[PET-OMAD-S (machine-learned potential)] Ga3Al2N2As3 (space group R3m, #160): cell volume per atom = 18 A^3/atom
[DFT-PBEsol] Ir2Pt2Cu3 intermetallic (space group P-1, #2): cell volume per atom = 13 A^3/atom
[DFT-PBEsol] SrMgIrO6 (space group P312): cell volume per atom = 14 A^3/atom
[MACE-MPA-0 (machine-learned potential)] MnFeAu4Zn2 (space group P4/mmm): cell volume per atom = 16 A^3/atom
[DFT-PBEsol] Pb3SeTe2 (space group C2/c): cell volume per atom = 32 A^3/atom
[SevenNet-l3i5 (machine-learned potential)] K2GeF6 (space group Fm-3m): cell volume per atom = 16 A^3/atom; vs measured: K2GeF6 (P-3m1): volume = 14.13 Å³/atom (diffraction)
[DFT-r2SCAN] Sc2AgZn intermetallic (space group Pmma, #51): cell volume per atom = 19 A^3/atom
[DFT-PBEsol] BaAgGa3 intermetallic (space group I4mm, #107): cell volume per atom = 22 A^3/atom